Computed values

formula	space group	theory	result	measured
TlCsF3	Fm-3m, cubic	HSE06	computed minimum direct energy gap 4.32 eV; theoretical density 5.78 g/cc; decomposition energy (negative if stable) 6 meV atom⁻¹	-
Li4NaF5	R-3m, rhombohedral	HSE06	computed minimum direct energy gap 9.99 eV; theoretical density 2.72 g/cc; decomposition energy (negative if stable) 29 meV atom⁻¹	-
Li6NbPS8	F-43m	HSE06	computed minimum direct energy gap 3.93 eV	-
FeLiF4	P3121, trigonal	r2SCAN+U	computed minimum direct energy gap 5.09 eV	-
GeAs2S5	P21	HSE06	computed minimum direct energy gap 3.35 eV	-
B-tantalum pentoxide	-	HSE06	computed minimum direct energy gap 4.92 eV	Ta2O5 (Amm2): band gap = 4.0 eV (powder, diffuse reflectance)
strontium disulfate	Pmn21, orthorhombic	HSE06	computed minimum direct energy gap 7.26 eV	-
Sb3O4Cl	P2/c, monoclinic	HSE06	computed minimum direct energy gap 4.03 eV	-